DFT results

| Compound | Space group | System | Theory | Result | measured |
|---|---|---|---|---|---|
| Mg3La3AuIn2 | P-62m | - | DFT (PBEsol) | formation energy -0.50 eV per atom | - |
| beta-HfMo2O8 | C2/c | - | OFR2 | calculated widest gap near the Fermi level 3.039 eV; calculated gap between filled and empty levels 3.039 eV | - |
| KAuCdS2 | P2/c | (010) surface, 10.7 Å film | vdW-DF-C09 | electron affinity 2.80 eV | - |
| LaRuZn | P-62m | - | r2SCAN meta-GGA | lattice constant a 7.015 Å; lattice constant c 4.227 Å; density 8.443 g/cm³; mean distance to the nearest neighbour 2.773 Å; shortest distance between two atoms 2.659 Å | - |
| NaCd4P3 | R-3m | (11-20) surface, 4.3 Å film | r2SCAN meta-GGA | surface energy 0.55 J/m² | - |
| Sn2F3Cl | P213 | neutral Cl interstitial (Cl(i)), 24-atom cell, chemical potentials of the pure elements | HSE06 hybrid DFT | formation energy 0.59 eV | - |
| Cs2SnBr4I2 | I4/mmm | (100) surface, 11.9 Å film | vdW-DF3-opt1 | calculated band gap 1.12 eV | Cs2SnBr4I2 (alloy, Fm-3m): band gap 1.63 eV (film, from diffuse reflectance spectra) |
| (1 1 0)-oriented Hf4VN4 surface | I4/m | slab thickness = 19.5 Å | r2SCAN+SOC | calculated band gap 0.00 eV | - |